{"formula": "monoclinic MnBr2", "sg": "C2/m", "case": "at 1.5 GPa", "xc": "HSE06", "calculated electronic band gap [eV]": 4.22, "observed": "MnBr2 (P-3m1): band gap = 5.1 eV (film, 2 layers, 1.7 K, scanning tunnelling spectroscopy)"}
{"formula": "tetragonal HfSi4C3Ge2", "sg": "I-4m2", "xc": "GGA-PBEsol", "average volume per atom [Å³/atom]": 14.9}
{"formula": "orthorhombic HYO2", "sg": "Pmn2_1", "xc": "GGA-PBE", "lowest zone-center optical phonon frequency (negative if imaginary) [1/cm]": 114.1}
{"formula": "orthorhombic LiCuO", "sg": "Cmcm", "xc": "GGA-PBEsol", "formation energy per atom [eV per atom]": -1.11, "observed": "LiCuO (I4/mmm): formation enthalpy = -391.9 kJ/mol (powder, 298 K, oxide melt drop solution calorimetry)"}